Mo2SSe3 (P3m1) was studied in GW (G0W0@LDA) (remark: doubtful), where its calculated band gap equals 1.00 eV.

Within PBEsol, Cd3Se4Zn (P2_1) (+1.5% uniaxial strain along [001], other dimensions held) is found to have a calculated band gap of 0.63 eV.

Within HSE06@PBE, AlGaO3 (Cm) is found to have a calculated band gap of 4.76 eV. When AlGaO3 (alloy, R-3c) is measured, the band gap is 6.45 eV (film, XPS energy-loss onset).

Within PBEsol, a nanosheet of HfSeTe (+3% biaxial strain in its plane) (remark: doubtful: the gap is so narrow that the bands may be crossed or inverted) is found to have a calculated band gap of 0.06 eV.

Within GW (G0W0@PBE), Ga2SeTe (P-6m2) is found to have a calculated band gap of 0.84 eV. In the lab, GaTe0.5Se0.5 (alloy, monoclinic, C2/m) shows a band gap of 1.8 eV (nanostructure, photoluminescence).

BiHg6P (P-6m2) was studied in PBE+D3(BJ), where its calculated band gap equals 0.00 eV.

Within r²SCAN, Al2Rh (P4/mmm) is found to have a calculated band gap of 0.00 eV.

Within LDA, STeW (R3m) is found to have a calculated band gap of 0.47 eV.

Within HSE06, CaO6Pt3 (Cmmm) is found to have a calculated band gap of 1.13 eV.

Ag6Cu6Sn3Sb (Pmm2) (-4.5% biaxial strain in the (001) plane) was studied in PBEsol, where its calculated band gap equals 0.00 eV.

Within AM05, Ge7Si5 (Cm) is found to have a calculated band gap of 0.41 eV.

Within GW (G0W0@PBEsol), KLiN2Sn (P-4m2) is found to have a calculated band gap of 1.29 eV.